Computed values

[rVV10] InB5N6 (P-6m2): volume = 11.6 Å³/atom
[DFT (LDA)] Sn2SSe (Pmn21), at a pressure of 2 GPa: volume = 23.3 Å³/atom
[DFT-r2SCAN] WMo2Al (Ama2), -2.4% uniaxial strain along [001]: volume = 15.1 Å³/atom
[DFT-PBEsol] HfTi2TaO8 (hafnium titanium tantalum oxide) (Imm2): volume = 11.3 Å³/atom
[EAM (force field)] Co2Pt2PdNi intermetallic (C2/m), (001) biaxial strain, ε = -0.5%: volume = 12.8 Å³/atom
[PET-OMat-S (machine-learned potential)] Hf3Sn3N8 (hafnium tin nitride) (R3): volume = 15.6 Å³/atom
[r²SCAN+rVV10] ScOH (Fddd): volume = 11.1 Å³/atom
[SevenNet-0 (machine-learned potential)] YNi4Al intermetallic (P-6m2), (10-10) biaxial strain, ε = +2%: volume = 14.5 Å³/atom
[PET-OMAD-S (machine-learned potential)] Ge3Si3N8 (Pm), +0.8% biaxial strain in the (001) plane: volume = 11.5 Å³/atom
[MACE-MPA-0+D3(BJ) (machine-learned potential)] germanium(IV) oxide (Ima2): volume = 19.3 Å³/atom; vs experiment: GeO2 (P42/mnm): volume 9.23 Å³/atom (diffraction)
[SevenNet-l3i5 (machine-learned potential)] Rb2AgTiF6 (rubidium silver titanium fluoride) (Fm-3m): volume = 17.8 Å³/atom
[PET-OMat-S (machine-learned potential)] Pb2TeS (R-3m): volume = 31.0 Å³/atom
[PBE+U] GdGaSb2 (gadolinium gallium antimonide) (P6/mmm): volume = 26.3 Å³/atom
[DFT-r2SCAN] Sr2CaSn3O9 (strontium calcium tin oxide) (P4/mmm), at a pressure of 4.5 GPa: volume = 13.0 Å³/atom
[SevenNet-0 (machine-learned potential)] ScZrC2 (R-3m): volume = 13.2 Å³/atom
[PET-OMat-S (machine-learned potential)] InBN2 (P3m1): volume = 10.8 Å³/atom